DFT results

Sr2MnPtO6 in P4/mmm, No. 123 | HSEsol (remark: doubtful) | largest spin moment on one atom: 3.253 μB
NiO, nanosheet | HSEsol | largest spin moment on one atom: 0.000 μB
V4CoAs in P4/mcc, No. 124 | GGA-PBE | largest spin moment on one atom: 0.000 μB
GdCo8Zn3 in R3m, No. 160 | PBE+U | largest spin moment on one atom: 7.040 μB
Ca3PtCrO6 in C2/c, No. 15 | PBE+U | largest spin moment on one atom: 3.680 μB
CrN in I4/mmm, No. 139, +1% [001] uniaxial strain | revPBE | largest spin moment on one atom: 2.151 μB [lab value: unstrained CrN (orthorhombic antiferromagnetic, Pnma): ordered moment 2.36 μB (for Cr, neutron diffraction)]
LiMnNi4O8 in I-4m2 | r²SCAN | largest spin moment on one atom: 4.030 μB
RbNiAlF6 in Imma, No. 74 | PBE+U | largest spin moment on one atom: 1.840 μB